Computed values

formula  space group  theory  formation energy [eV atom⁻¹]  experiment
K2AgPS4  P-1  r2SCAN+rVV10  -0.89  -
FeCoP₂  Pmn2₁  r²SCAN  -0.48  -
Sc3MgN  Cm  r²SCAN  -0.83  -
Sc₃CoAl₅  Amm2  r²SCAN  -0.48  -
K₂MoBrCl₆  P1  r2SCAN+U+rVV10  -1.36  -
Mg₁₄SnSb  P6̄m2  r²SCAN  -0.06  -
Ag₅Pb₂O₆  P3̄1m  r²SCAN  -0.57  -
Cu₂TeI₄  I4/m  r2SCAN+rVV10  -0.12  -
C15 ZrCo₂  -  r²SCAN  -0.21  formation enthalpy = -107 kJ/mol (298 K, direct synthesis calorimetry)
Ba₂Zn₂P₃  C2/m  r2SCAN+rVV10  -0.94  -
YHf₂Sn  Cmcm  r²SCAN  -0.52  -
Ag₂In₄Ga  C2/m  r²SCAN  -0.02  -
Y₂MnPdC  P4/mmm  r²SCAN  -0.55  -
TiV₆W₅  Immm  r²SCAN  -0.05  -
Sc₂MoMn  P4mm  r²SCAN  0.11  -
CaAg2CuF6  P21/c  r2SCAN+U  -2.27  -